{"formula": "TaNbS₄ (tantalum niobium sulfide)", "sg": "R3m, no. 160", "xc": "HSE06+D3(BJ)", "electronic density of states near the Fermi level (within about 0.2 eV) [states/eV per atom]": 0.450}
{"formula": "intermetallic Rh₃Ni₃Cu", "sg": "Cm, no. 8", "xc": "PBEsol", "electronic density of states near the Fermi level (within about 0.2 eV) [states/eV per atom]": 1.583, "spin polarization near EF [%]": -20.07, "max. atomic spin moment ms [Bohr magnetons]": 0.626}
{"formula": "intermetallic IrRu₇", "sg": "Fm3̄m, no. 225", "xc": "r2SCAN", "electronic density of states near the Fermi level (within about 0.2 eV) [states/eV per atom]": 0.956}
{"formula": "Zr₃Se (zirconium selenide)", "sg": "Cmcm, no. 63", "xc": "WC", "electronic density of states near the Fermi level (within about 0.2 eV) [states/eV per atom]": 0.624}
{"formula": "TiTa4Re5", "sg": "P4/mmm", "xc": "r2SCAN-L", "electronic density of states near the Fermi level (within about 0.2 eV) [states/eV per atom]": 0.477}
{"formula": "Heusler TiCo₂Sn", "sg": "Fm3̄m, no. 225", "case": "+3% biaxial strain in the (110) plane", "xc": "LDA", "electronic density of states near the Fermi level (within about 0.2 eV) [states/eV per atom]": 0.903, "Fermi velocity averaged over the Fermi surface [10⁵ m/s]": 1.886, "spin polarization near EF [%]": -14.57, "max. atomic spin moment ms [Bohr magnetons]": 0.752, "observed": "unstrained TiCo2Sn (Fm-3m): ordered moment = 1.03 μB (for Co, Moment per Co)"}
{"formula": "intermetallic Ti₃In", "sg": "P4/mmm, no. 123", "xc": "PBEsol", "electronic density of states near the Fermi level (within about 0.2 eV) [states/eV per atom]": 1.687}
{"formula": "Al₂ZrTaN₄ (aluminum zirconium tantalum nitride)", "sg": "P2/m, no. 10", "xc": "PBEsol", "electronic density of states near the Fermi level (within about 0.2 eV) [states/eV per atom]": 0.251}
{"formula": "intermetallic Sr₂Pd₃AgBi₄", "sg": "P4̄m2, no. 115", "xc": "PBEsol", "electronic density of states near the Fermi level (within about 0.2 eV) [states/eV per atom]": 0.415}
{"formula": "ThCu2Sb2", "sg": "P-3m1", "xc": "LDA", "electronic density of states near the Fermi level (within about 0.2 eV) [states/eV per atom]": 0.132}
{"formula": "YSn2", "sg": "Cmcm", "case": "-1.2% biaxial strain in the (001) plane", "xc": "r2SCAN", "electronic density of states near the Fermi level (within about 0.2 eV) [states/eV per atom]": 0.394, "total energy per atom referenced to zero strain [meV atom⁻¹]": 2.749, "direction-averaged in-plane stress σip (positive for tension) [GPa]": -1.370}
{"formula": "TlRhSe₂ (thallium rhodium selenide)", "sg": "R3̄m, no. 166", "case": "on the lattice of KRhSe2", "xc": "LDA", "electronic density of states near the Fermi level (within about 0.2 eV) [states/eV per atom]": 0.462, "Fermi velocity averaged over the Fermi surface [10⁵ m/s]": 3.715}
{"formula": "Ti3Ni2Al", "sg": "P4/mmm", "xc": "vdW-DF-cx", "electronic density of states near the Fermi level (within about 0.2 eV) [states/eV per atom]": 1.108}
{"formula": "CrNi₆As (chromium nickel arsenide)", "sg": "P4/mmm, no. 123", "case": "on the lattice of CrNi6Sb", "xc": "r2SCAN", "remark": "doubtful", "electronic density of states near the Fermi level (within about 0.2 eV) [states/eV per atom]": 0.894, "spin polarization near EF [%]": 10.53}
{"formula": "Sc4NiPt2Au", "sg": "R-3m", "xc": "PBEsol", "electronic density of states near the Fermi level (within about 0.2 eV) [states/eV per atom]": 0.663}
{"formula": "intermetallic Ta₅W₄Mo", "sg": "P4/mmm, no. 123", "xc": "HISS", "electronic density of states near the Fermi level (within about 0.2 eV) [states/eV per atom]": 0.622}